First-principles data

Q: What does HSE06 give for a sheet of Sc2Ge2S5 (P-3m1) (1 layer)?
A: The ionization energy is 6.29 eV.

Q: What does PBEsol give for the (001) facet of monoclinic Al4GeO8 (C2/m, #12) (7.6 Å thick)?
A: The ionization energy is 6.66 eV.

Task: estimate the PBE0@PBE result for a two-dimensional crystal of monoclinic Mg2SnBr6 (C2/m, #12) (1-layer slab).
Answer: ionization energy 7.19 eV

Task: estimate the PBE result for the (11-20) facet of rhombohedral ordered In0.2Ga0.8P0.6As0.4 (R3m, #160) (6.0 Å thick).
Answer: ionization energy 5.13 eV

Task: estimate the PBEsol result for the (11-20) surface of Zn2STe (R3m) (8.1 Å film).
Answer: ionization energy 5.48 eV

Q: What does PBE give for the (100) facet of monoclinic InScO3 (C2/m, #12) (17.5 Å thick)?
A: The ionization energy is 6.13 eV.

Q: What does PBEsol+D3 give for a two-dimensional crystal of monoclinic In6Se3Te2S (Cm, #8) (layer count 2) (remark: doubtful)?
A: The ionization energy is 5.31 eV.

Experiment gives ZnTe (phase not stated) an ionisation energy of 5.76 eV (photothreshold).
Task: estimate the PBEsol result for the (10-10) facet of wurtzite zinc telluride (P6_3mc, #186) (3.7 Å thick).
Answer: ionization energy 5.38 eV

Q: What does HSE06 give for the (11-20) facet of rhombohedral Al2CS (R3m, #160) (6.9 Å thick)?
A: The ionization energy is 5.34 eV.

Task: estimate the PBE+D3 result for the (010) surface of Ca2PbO4 (Pbam) (9.9 Å film).
Answer: ionization energy 5.01 eV

Task: estimate the LDA result for the (11-20) facet of rhombohedral InGaNSb (R3m, #160) (7.8 Å thick).
Answer: ionization energy 4.65 eV

Task: estimate the revPBE result for the (11-20) facet of trigonal lithium aluminum disulfide (LiAlS2) (P3m1, #156) (11.3 Å thick).
Answer: ionization energy 5.99 eV

Task: estimate the PBEsol result for the (010) facet of monoclinic YSc2AlN4 (C2/m, #12) (4.8 Å thick).
Answer: ionization energy 3.18 eV

Q: What does PBE+D3(BJ) give for the (11-20) facet of rhombohedral CuAgBr2 (R3m, #160) (4.1 Å thick)?
A: The ionization energy is 4.93 eV.

Task: estimate the LDA result for the (11-20) facet of rhombohedral Y2Ni2BiSb (R3m, #160) (4.5 Å thick).
Answer: ionization energy 3.45 eV

Task: estimate the HSE06@PBE result for a two-dimensional crystal of rhombohedral ordered AlTe0.5Se0.5 (R3m, #160) (layer count 2) (remark: doubtful).
Answer: ionization energy 5.48 eV

Experimentally, GeS (orthorhombic layered, Pnma) has an ionisation energy of 5.74 eV (XPS).
Task: estimate the rev-vdW-DF2 result for a two-dimensional crystal of orthorhombic germanium monosulfide (Pnma, #62) (layer count 2).
Answer: ionization energy 5.11 eV

Task: estimate the PBEsol result for a (100)-cut slab of RbAuS (around 10 Å in thickness).
Answer: ionization energy 4.22 eV

Q: What does PBEsol give for the (11-20) surface of Sn2GeSi (R3m) (6.4 Å film, hydrogen-capped)?
A: The ionization energy is 4.63 eV.

Task: estimate the PBEsol result for the (11-20) facet of trigonal SnSi5 (P3m1, #156) (4.0 Å thick hydrogen-passivated film).
Answer: ionization energy 5.08 eV

When In2O3 (Ia-3) is measured, the ionisation energy is 8.15 eV.
Q: What does PBEsol give for the (0001) facet of rh-indium sesquioxide (12.1 Å thick)?
A: The ionization energy is 6.40 eV.

Q: What does HSE06@PBE give for a two-dimensional crystal of orthorhombic ordered Sn0.5Ge0.5Se0.5Te0.5 (Pmc2_1, #26) (layer count 3) (remark: doubtful)?
A: The ionization energy is 4.51 eV.

Task: estimate the LDA result for the (11-20) facet of wurtzite aluminium phosphide (15.5 Å thick).
Answer: ionization energy 5.83 eV

Task: estimate the PBE+D3 result for the (11-20) facet of hexagonal NaGeN (P6_3mc, #186) (9.3 Å thick).
Answer: ionization energy 2.87 eV